DFT results

Calculations on Sc3Co7B2 (space group R-3m) with DFT-r2SCAN yield a mass density of 6.58 g/cc, a decomposition energy ΔEd (compound minus competing phases) of 30 meV atom⁻¹, a cohesive energy of 5.14 eV atom⁻¹ and a density of states at the Fermi level of 0.46 per eV per atom. With DFT-r2SCAN, we obtain for the (10-12) surface plane of CrAs (space group P63/mmc) a surface formation energy of 1.21 J/m^2. With DFT-r2SCAN, we obtain for Ca6MoO8 (space group Fm-3m) a mass density of 3.64 g/cc, a decomposition energy ΔEd (compound minus competing phases) of 35 meV atom⁻¹ and a cohesive energy of 5.72 eV atom⁻¹. With DFT-r2SCAN, we obtain for YCu4Ge2 (space group P42/mnm) a heat of formation of -0.35 eV atom⁻¹. Experimentally, HfN (Fm-3m) has a bulk modulus of 260 GPa. Calculations on HfN (space group P63/mmc) with DFT-r2SCAN yield a compression modulus of 274 GPa. With r²SCAN+rVV10, we obtain for BeCdSn2As4 (space group I-4) a mass density of 5.51 g/cc, a decomposition energy ΔEd (compound minus competing phases) of 22 meV atom⁻¹ and a cohesive energy of 3.25 eV atom⁻¹. With r²SCAN+rVV10, we obtain for Y9In3N2 (space group P-3m1) a compression modulus of 73 GPa. Calculations on the (010) surface plane of Be8Cd8Ge16SbP31 (space group P1) with DFT-r2SCAN (remark: may be polar) yield a surface formation energy of 0.94 J/m^2. With DFT-r2SCAN, we obtain for CaCu3Mn3RuO12 (space group R-3) a net magnetization of 0.41 μB/atom. Calculations on LiScO2 (space group I41/amd) with r²SCAN+rVV10 yield a volume of 10.0 Å3/atom. With DFT-r2SCAN, we obtain for ScCoGa5 (space group P4/mmm) a volume of 15.8 Å3/atom. With r²SCAN+rVV10, we obtain for K2ZnBr3Cl (space group P21/m) a net magnetization of 0.00 μB/atom. In experiments on Zn2SiO4 (willemite, R-3), the band gap is 5.4 eV. With G0W0 from r²SCAN, we obtain for Zn2SiO4 phase IV (start: r²SCAN) a lowest direct r2SCAN+G0W0 bandgap of 5.66 eV and a difference between the direct and fundamental band gaps (G0W0 from r2SCAN) of 0.00 eV. When SnSe (Cmcm) is measured, the formation enthalpy is -94.5 kJ/mol, or -0.49 eV/atom (β, 298 K). With r²SCAN+rVV10, we obtain for beta-SnSe (space group Cmcm) a heat of formation of -0.46 eV atom⁻¹. With DFT-r2SCAN, we obtain for Ta5GaGe2 (space group I4/mcm) a rigidity modulus of 95 GPa and a Young modulus of 248 GPa. With HSE06+D3, we obtain for LiSrSb (space group Pnma) a heat of formation of -1.17 eV atom⁻¹. Calculations on Zn_Ga in beta-Ga2Se3 with the study of a defect (r²SCAN, against HSE06's band edges, with one trapped carrier's self-interaction removed) yield a formation energy of the defect with the Fermi level at mid-gap, under growth conditions that favour it of 0.26 eV and a defect formation energy E_f (most stable site, EF at mid-gap, growth conditions favoring the defect) of 0.26 eV. Calculations on the (111) surface plane of Zr2IrZn (space group P21/m) with DFT-r2SCAN (remark: perhaps lowered by a distortion) yield a surface formation energy of 1.71 J/m^2. Calculations on the (11-21) surface of Y3Pd2Ag3 (space group P-62m) with r²SCAN+rVV10 yield a surface formation energy of 1.25 J/m^2. With DFT-r2SCAN, we obtain for Ho3Pd8Sb4 (space group Fm-3m) (remark: 4f levels left out) a computed band gap of 0.00 eV. With DFT-r2SCAN, we obtain for MnIr5 (space group Cmmm) a volume of 14.0 Å3/atom. Calculations on CaCr4C4 (space group I4/m) with r²SCAN+rVV10 yield a mass density of 5.10 g/cc, a decomposition energy ΔEd (compound minus competing phases) of 21 meV atom⁻¹, a cohesive energy of 5.43 eV atom⁻¹ and a density of states at the Fermi level of 0.36 per eV per atom. Calculations on the (21-30) surface plane of greenockite (CdS) with DFT-r2SCAN yield a surface formation energy of 0.44 J/m^2. Calculations on the (0001) surface plane of RbCu3O2 (space group P-3m1) with DFT-r2SCAN yield a surface formation energy of 0.29 J/m^2. With DFT-r2SCAN, we obtain for NiPdGe2 (space group Pmc21) a heat of formation of -0.33 eV atom⁻¹. With r²SCAN+rVV10, we obtain for Ba2LaAg5Se6 (space group C2/m) a rigidity modulus of 21 GPa and a Young modulus of 55 GPa. Calculations on Bi4Ir6O19 (space group I23) with DFT-r2SCAN yield a heat of formation of -0.96 eV atom⁻¹. Calculations on the (112) surface plane of RbVN2 (space group I-42d) with DFT-r2SCAN yield a surface formation energy of 1.37 J/m^2. With DFT-r2SCAN, we obtain for the (11-24) surface plane of KZnP (space group P63/mmc) an ionisation energy of 3.64 eV. Calculations on the (01-12) surface of MgCN2 (space group R-3m) with r²SCAN+rVV10 yield an electron affinity (semilocal DFT) of 1.37 eV and a semilocal IP of 5.61 eV. Measurements on SrCd2P2 (P-3m1) find a band gap of 1.29 eV (a direct gap, at 298 K, by photoluminescence, on a powder). With DFT-HSE06, we obtain for SrCd2P2 (space group P-3m1) a computed Eg (direct) of 1.48 eV and a computed band gap including spin-orbit coupling of 1.46 eV. With DFT-r2SCAN, we obtain for Cu3FeSe4 (space group P-43m) a mass density of 5.53 g/cc, a decomposition energy ΔEd (compound minus competing phases) of 3 meV atom⁻¹, a cohesive energy of 3.60 eV atom⁻¹ and a density of states at the Fermi level of 0.38 per eV per atom.